Computed values

Compound & Symmetry & System & Theory & Remark & Result & measured \\
\hline
Ge4Si7Sn & No. 8 & - & PET-OMat-S (machine-learned potential) & - & enthalpy of formation 0.1 eV per atom & - \\
PdTl2F6 & Fm-3m & Ge substituting for Tl, 1 in 8 & r2SCAN & - & ΔE_sub 0.6 eV & - \\
Ag2Ba2Sr & No. 127 & neutral Ba-on-Sr antisite defect (BaSr), cell size N_atoms = 30 & BEEF-vdW & - & mean density of states in a window of roughly ±0.4 eV centred on EF 0.809 states/eV per atom & - \\
Pt2PdGe & Fmmm & Cu substituting for Pt (13-fold site), 1 in 16 & HSE06 & doubtful: it includes the strain energy of another functional's geometry & ΔE_sub 0.3 eV & - \\
S4Te2VZr2 & - & substitutional P impurity at the Te site (P_Te) (next to 2 V and 1 Zr) in a sheet, 1 out of 6 & r2SCAN & - & ΔE_sub 1.1 eV & - \\
Hf4Ir3Cu & Pmm2 & Zn substituting for Cu, 1 in 4 & PBEsol & - & mean density of states in a window of roughly ±0.4 eV centred on EF 0.617 states/eV per atom & - \\
GeS5Sc6 & No. 12 & - & PBEsol & without LO-TO splitting & ω_max(Γ) 330 1/cm & - \\
RuFeIrSi & F-43m & (110) surface, 8.3 Å film & PBEsol+DMFT & - & highest long-lived on-site d-electron moment in the paramagnetic (PM) phase 2.822 μ_B; largest instantaneous d-electron local moment 2.977 μ_B & - \\
Fe4Rh5Zn & No. 123 & (110) surface, 8.4 Å thick film & r2SCAN & - & mean distance to the closest neighbouring atom 2.530 angstrom; vertical distance between the film's topmost and bottommost nuclei 6.578 angstrom; separation of the closest pair of atoms 2.470 angstrom & - \\
Cu2SiSe3 & Cm & - & PBEsol & - & calculated energy gap 0.0 eV & - \\
Pt2RhSc4Zn & No. 166 & - & r2SCAN & - & mean density of states in a window of roughly ±0.2 eV centred on EF 0.504 states/eV per atom & - \\
TiV5 & Cmmm & (100) surface, 4.3 Å film & r2SCAN+D3(BJ) & - & vacuum work function 4.4 eV & - \\
Mo4W5 & - & slab model of the (100) surface, thickness ≈ 9 Å, Ta substituted for the outermost W & r2SCAN & - & vacuum work function 4.1 eV & - \\
Ag6Ca2Zn & No. 164 & - & HSE12s & doubtful & mean density of states in a window of roughly ±0.2 eV centred on EF 0.202 states/eV per atom & - \\
CrMgPd6 & No. 47 & substitutional Cu impurity at the Cr site (CuCr), 1 out of 4 & r2SCAN+rVV10 & - & mean density of states in a window of roughly ±0.4 eV centred on EF 0.910 states/eV per atom; spin polarisation of the electronic states near the Fermi level 7.44 %; net μ_spin per cell 3.324 μ_B; largest atomic spin magnetic moment 3.486 μ_B & - \\
Al3As5In4P2 & No. 8 & substitutional Sn impurity at the As site (SnAs) (site 1 of 5), 1 out of 15 & r2SCAN+rVV10 & - & ΔE_sub 2.2 eV & - \\
In5ScZr4 & No. 123 & - & PET-OMat-S (machine-learned potential) & - & elastic stiffness c44 69.54 GPa; Poisson's ratio (Voigt–Reuss–Hill average) 0.277; longitudinal sound velocity vl (polycrystalline) 4.458 km s⁻¹; isotropic aggregate VS 2.474 km s⁻¹; elastic Debye temperature θD 291.6 K & - \\
Ge3Si7C2 & Cm & S substituting for C (next to 2 Ge and 2 Si), 1 in 6 & PBEsol & - & mean density of states in a window of roughly ±0.4 eV centred on EF 0.123 states/eV per atom & - \\
CrN5Nb4 & No. 87 & (100) surface, 10.3 Å thick film & r2SCAN+rVV10 & - & net spin moment 0.4 μB/atom & - \\
AuGe2LaPd & No. 129 & (100) surface, 4.4 Å thick film & N12 & - & calculated energy gap 0.0 eV & - \\
black orthorhombic CsI3Pb & - & - & PBEsol & - & enthalpy of formation -1.2 eV per atom & formation enthalpy = -538.9 kJ/mol (solution calorimetry in DMSO) \\
AgAu6In2 & No. 136 & (100) surface, 4.4 Å thick film & vdW-DF-cx & - & vacuum work function 4.3 eV & - \\
Hf2ZrSeTe5 & P3m1 & Bi substituting for Hf (next to 6 Te), 1 in 8 & SOGGA & - & mean density of states in a window of roughly ±0.4 eV centred on EF 0.291 states/eV per atom & - \\
Cr2LaP2 & No. 139 & (101) surface, 7.1 Å thick film & PBEsol & - & vacuum work function 4.3 eV & - \\